anatase (titania); r2SCAN+rVV10; calculated width of the largest electronic gap close to EF: 2.509 eV; calculated energy gap between occupied and unoccupied states: 2.509 eV; vs experiment: band gap 3.2 eV (anatase)
In5Al3P3As5 in Pm, Sb substituting for As (site 5 of 5), 1 in 10; GW (G0W0@PBE); calculated width of the largest electronic gap close to EF: 1.249 eV; calculated energy gap between occupied and unoccupied states: 1.249 eV
InAl3PAs3 in Pmm2, Zn substituting for In, 1 in 4; DD-RSH-CAM (remark: doubtful: the moment doesn't fit the electron count, so bands are partly filled on this k-mesh); calculated width of the largest electronic gap close to EF: 1.428 eV; calculated energy gap between occupied and unoccupied states: 0.000 eV; total magnetization of the cell: 0.736 Bohr magnetons; maximum atom-resolved spin moment: 0.115 Bohr magnetons
RbScHgF6 in P312, O substituting for F, 16.7% O; GW (G0W0@HSE06); calculated width of the largest electronic gap close to EF: 5.610 eV; calculated energy gap between occupied and unoccupied states: 5.610 eV
Ca6GeO8 in #225, neutral calcium-site vacancy, supercell size: 30 atoms; PBEsol; calculated width of the largest electronic gap close to EF: 2.768 eV; calculated energy gap between occupied and unoccupied states: 0.000 eV
barium chromate(VI) (BaCrO4) in #141, strontium-for-barium substitution, on 1 of 6 sublattice sites; HSE06; calculated width of the largest electronic gap close to EF: 3.806 eV; calculated energy gap between occupied and unoccupied states: 3.806 eV; vs experiment: undoped BaCrO4 (Pnma): band gap 2.63 eV (powder, UV-visible diffuse reflectance)
Ga4AlP2As3 in Imm2, neutral As-on-Al antisite, 50-atom cell; M06-SX; calculated width of the largest electronic gap close to EF: 1.216 eV; calculated energy gap between occupied and unoccupied states: 1.216 eV
ZnCd6Se3Te4 in #1; vdW-DF3-opt2; calculated width of the largest electronic gap close to EF: 0.330 eV; calculated energy gap between occupied and unoccupied states: 0.330 eV
strontium tungsten oxide (SrWO4) in #15, indium-for-tungsten substitution, on 1 of 4 sublattice sites; HSE06; calculated width of the largest electronic gap close to EF: 3.043 eV; calculated energy gap between occupied and unoccupied states: 0.583 eV; total magnetization of the cell: 3 Bohr magnetons; maximum atom-resolved spin moment: 0.849 Bohr magnetons
Bi2OS2 in #67; rVV10; calculated width of the largest electronic gap close to EF: 0.932 eV; calculated energy gap between occupied and unoccupied states: 0.932 eV; vs experiment: Bi2OS2 (tetragonal layered, CeOBiS2 type, P4/nmm): band gap 0.99 eV (powder, diffuse reflectance)
InGaAl2N4 in I-42m, neutral Ga-on-N antisite, 40-atom cell; HISS; calculated width of the largest electronic gap close to EF: 1.861 eV; calculated energy gap between occupied and unoccupied states: 1.528 eV
monoclinic scandium(III) oxide, lanthanum-for-scandium substitution (site 3 of 3), on 1 of 12 sublattice sites; DSH; calculated width of the largest electronic gap close to EF: 6.517 eV; calculated energy gap between occupied and unoccupied states: 6.517 eV; vs experiment: undoped Sc2O3 (Ia-3): band gap 5.7 eV
cubic zirconium pyrovanadate in #205, lutetium-for-zirconium substitution, on 1 of 4 sublattice sites; HSE06; calculated width of the largest electronic gap close to EF: 3.834 eV; calculated energy gap between occupied and unoccupied states: 0.000 eV; total magnetization of the cell: 1 Bohr magnetons; maximum atom-resolved spin moment: 0.073 Bohr magnetons; vs experiment: undoped ZrV2O7 (Pa-3): optical gap 2.05 eV (ceramic, 298 K, UV-vis absorption)
CaSbO4 in #2, chlorine-for-oxygen substitution (site 2 of 4), on 1 of 16 sublattice sites; PBEsol (remark: doubtful); calculated width of the largest electronic gap close to EF: 1.154 eV
corundum-type gallia, iridium-for-gallium substitution, on 1 of 16 sublattice sites; GW (G0W0@r2SCAN) (remark: doubtful); calculated width of the largest electronic gap close to EF: 2.863 eV; vs experiment: undoped Ga2O3 (α, corundum, R-3c): band gap 5.1 eV
AlGa4ScN6 in #156, neutral nitrogen-site vacancy (site 4 of 6), supercell size: 36 atoms; HSE06; calculated width of the largest electronic gap close to EF: 1.367 eV; calculated energy gap between occupied and unoccupied states: 1.187 eV; total magnetization of the cell: 1 Bohr magnetons; maximum atom-resolved spin moment: 0.149 Bohr magnetons
Ga2In5P2As5 in #8, germanium-for-phosphorus substitution (next to 1 Ga and 3 In), on 1 of 6 sublattice sites; HSE06; calculated width of the largest electronic gap close to EF: 0.360 eV; calculated energy gap between occupied and unoccupied states: 0.000 eV
AgCs4I3 in #65, selenium-for-iodine substitution (site 2 of 2), on 1 of 12 sublattice sites; PBEsol; calculated width of the largest electronic gap close to EF: 2.247 eV; calculated energy gap between occupied and unoccupied states: 0.000 eV
TiZr2GeO8 in #3; r2SCAN+rVV10; calculated width of the largest electronic gap close to EF: 3.401 eV; calculated energy gap between occupied and unoccupied states: 3.401 eV
BaLiSb in #194; DD-r2SCANH; calculated width of the largest electronic gap close to EF: 1.538 eV; calculated energy gap between occupied and unoccupied states: 1.538 eV
SrTe2 in #140; rev-vdW-DF2; calculated width of the largest electronic gap close to EF: 0.258 eV; calculated energy gap between occupied and unoccupied states: 0.258 eV
InGa2P3 in P2; LDA; calculated width of the largest electronic gap close to EF: 1.076 eV; calculated energy gap between occupied and unoccupied states: 1.076 eV
CaBa3F8 in #139; r²SCAN; calculated width of the largest electronic gap close to EF: 7.117 eV; calculated energy gap between occupied and unoccupied states: 7.117 eV
Ca6Si2O in #14; r²SCAN; calculated width of the largest electronic gap close to EF: 0.484 eV; calculated energy gap between occupied and unoccupied states: 0.484 eV
Ni2CoRb2S4 in #69; r²SCAN; calculated width of the largest electronic gap close to EF: 0.545 eV; calculated energy gap between occupied and unoccupied states: 0.545 eV
paraelectric barium monoaluminate, sulfur-for-oxygen substitution (5-fold site), on 1 of 24 sublattice sites; PBEsol; calculated width of the largest electronic gap close to EF: 3.817 eV; calculated energy gap between occupied and unoccupied states: 3.817 eV; vs experiment: BaAl2O4 (P63): optical gap 6.5 eV (roughly, at 10 K, by ultraviolet excitation spectroscopy, on a powder)
BeRbI3 in #12; HSE06; calculated width of the largest electronic gap close to EF: 4.953 eV; calculated energy gap between occupied and unoccupied states: 4.953 eV
Si2CN4 in Aea2, Ni substituting for Si, 12.5% Ni; MS1; calculated width of the largest electronic gap close to EF: 3.032 eV; calculated energy gap between occupied and unoccupied states: 0.032 eV
Zn3Hg2MgTe6 in #8, arsenic-for-tellurium substitution (next to 3 Hg and 1 Zn), 16.7% As doping; PBEsol+U; calculated width of the largest electronic gap close to EF: 0.267 eV; calculated energy gap between occupied and unoccupied states: 0.000 eV
ZnBa2O2Cl2 in #12; HSE06; calculated width of the largest electronic gap close to EF: 5.457 eV; calculated energy gap between occupied and unoccupied states: 5.457 eV
CuZn2AlS4 in I-42m, Pb substituting for Al, 1 in 5; r²SCAN; calculated width of the largest electronic gap close to EF: 1.480 eV; calculated energy gap between occupied and unoccupied states: 0.087 eV
MgZnS2 in Pna21; HSE06; calculated width of the largest electronic gap close to EF: 3.976 eV; calculated energy gap between occupied and unoccupied states: 3.976 eV